{"formula": "kröhnkite-type Na2Cd(SO4)2·2H2O", "xc": "r2SCAN+rVV10", "formation energy [eV/atom]": -1.6}
{"formula": "sulvanite-type copper vanadium telluride", "xc": "DFT-HSE06", "calculated band gap [eV]": 1.1}
{"formula": "Sc4AsP2", "sg": "C2/c, #15", "xc": "DFT-r2SCAN", "magnetic moment [μB/atom]": 0.0}
{"formula": "half-Heusler TiCoSn", "xc": "DFT-r2SCAN", "density [g/cm³]": 7.17, "energy above competing phases [meV/atom]": 90, "cohesive energy [eV/atom]": 4.50, "states at Fermi level [per eV per atom]": 1.42}
{"formula": "zinc beryllium nitride (ZnBe2N2)", "sg": "P63mc, #186", "xc": "DFT-PBEsol", "formation energy [eV/atom]": -0.7}
{"formula": "thallium manganese oxide (Tl2MnO4)", "sg": "C2/m, #12", "xc": "r2SCAN+rVV10", "magnetic moment [μB/atom]": 0.0}
{"formula": "lithium magnesium nickel carbide (LiMgNi6C2)", "sg": "Fm-3m, #225", "xc": "DFT-PBE", "formation energy [eV/atom]": -0.1}
{"formula": "CaLaNS", "sg": "Pnma", "xc": "r2SCAN+rVV10", "magnetic moment [μB/atom]": 0.0}
{"formula": "intermetallic RbPb", "sg": "I41/acd, #142", "xc": "r2SCAN+rVV10", "density [g/cm³]": 5.71, "energy above competing phases [meV/atom]": -147, "cohesive energy [eV/atom]": 2.32}
{"formula": "EuTiSbO6", "sg": "P312, #149", "xc": "DFT-r2SCAN", "remark": "the magnetic order is undecided", "largest atomic moment [μB]": 5.97, "magnetisation [T]": 0.60, "lead of parallel spins over the best other order [meV per magnetic atom]": 1}
{"formula": "HBSO5", "sg": "I212121, #24", "xc": "DFT-PBE", "magnetic moment [μB/atom]": 0.0}
{"formula": "AgGaSeS", "sg": "P21/c, #14", "xc": "DFT-PBE", "calculated band gap [eV]": 0.3, "observed": "AgGaSeS (alloy, I-42d): band gap = 2.33 eV (nanostructure, UV-vis absorption edge extrapolation)"}
{"formula": "rubidium nickel iodide (Rb2NiI4)", "sg": "P4/mmm, #123", "xc": "r2SCAN+rVV10", "formation energy [eV/atom]": -1.0}
{"formula": "Li2Ba2Ir2O9", "sg": "C2", "xc": "DFT-r2SCAN", "volume [Å³/atom]": 13}
{"formula": "manganese scandium chromium oxide (Mn3ScCr2O9)", "sg": "P63cm, #185", "xc": "DFT-r2SCAN", "density [g/cm³]": 4.90, "energy above competing phases [meV/atom]": 62, "cohesive energy [eV/atom]": 5.52}
{"formula": "4H-germanium", "sg": "P63/mmc, #194", "xc": "DFT-r2SCAN", "density [g/cm³]": 5.29, "energy above competing phases [meV/atom]": 8, "cohesive energy [eV/atom]": 3.87, "observed": "Ge (diamond structure, Fd-3m): cohesive energy = 3.85 eV per atom (single crystal); Ge (diamond, Fd-3m): density = 5.32 g/cm³ (298 K)"}
{"formula": "FeBPO4(OH)2", "sg": "P3221, #154", "xc": "r2SCAN+U", "calculated least direct gap [eV]": 3.34}
{"formula": "potassium niobium selenide (KNbSe2)", "sg": "P63/mmc, #194", "case": "spin polarisation off", "xc": "DFT-r2SCAN", "density [g/cm³]": 5.25, "cohesive energy [eV/atom]": 4.27}
{"formula": "potassium molybdenum selenide (KMo3Se3)", "sg": "P63/m, #176", "xc": "DFT-HSE06", "formation energy [eV/atom]": -0.8}
{"formula": "lutetium chromite (LuCrO3)", "sg": "R3c, #161", "xc": "r2SCAN+U", "largest atomic moment [μB]": 2.38, "magnetisation [T]": 0.00, "lead of parallel spins over the best other order [meV per magnetic atom]": -14, "observed": "LuCrO3 (Pnma): ordered moment = 2.76 μB (for Cr, at 1.5 K, by neutron diffraction, on a powder)"}
{"formula": "BiCo2F9", "sg": "C2", "xc": "r2SCAN+U", "calculated least direct gap [eV]": 2.02}
{"formula": "intermetallic BaU2Au6", "sg": "P6/mmm, #191", "xc": "DFT-PBE", "volume [Å³/atom]": 24}
{"formula": "SiNBr", "sg": "Iba2, #45", "xc": "DFT-r2SCAN", "density [g/cm³]": 3.47, "energy above competing phases [meV/atom]": 8, "cohesive energy [eV/atom]": 4.72}
{"formula": "delafossite LuAgO2", "sg": "R-3m, #166", "xc": "DFT-HSE06", "volume [Å³/atom]": 16}
{"formula": "sodium tin carbide (NaSnC3)", "sg": "P-3m1, #164", "xc": "r2SCAN+rVV10", "magnetic moment [μB/atom]": 0.0}
{"formula": "LiAg2BiNiO5", "sg": "C2/m, #12", "xc": "r2SCAN+U", "volume [Å³/atom]": 13}
{"formula": "intermetallic Gd2YbMg2", "sg": "I4/mmm, #139", "xc": "DFT-PBE", "largest atomic moment [μB]": 7.18, "magnetisation [T]": 0.00, "size of the spin polarisation at Fermi level [%]": 0.0, "lead of parallel spins over the best other order [meV per magnetic atom]": -19.1}
{"formula": "lithium europium molybdenum nitride (Li3EuMoN4)", "sg": "I222, #23", "xc": "DFT-r2SCAN", "magnetic moment [μB/atom]": 0.7}
{"formula": "intermetallic Ru2Rh3", "sg": "P-3m1, #164", "xc": "DFT-r2SCAN", "magnetic moment [μB/atom]": 0.0}
{"formula": "thallium manganese sulfide (Tl4MnS3)", "sg": "P3m1, #156", "xc": "DFT-r2SCAN", "formation energy [eV/atom]": -0.6}
{"formula": "GdPt3Si", "sg": "P4mm", "xc": "DFT-r2SCAN", "volume [Å³/atom]": 18}
{"formula": "AlB2-type BaGa2", "xc": "DFT-PBE", "calculated band gap [eV]": 0.0}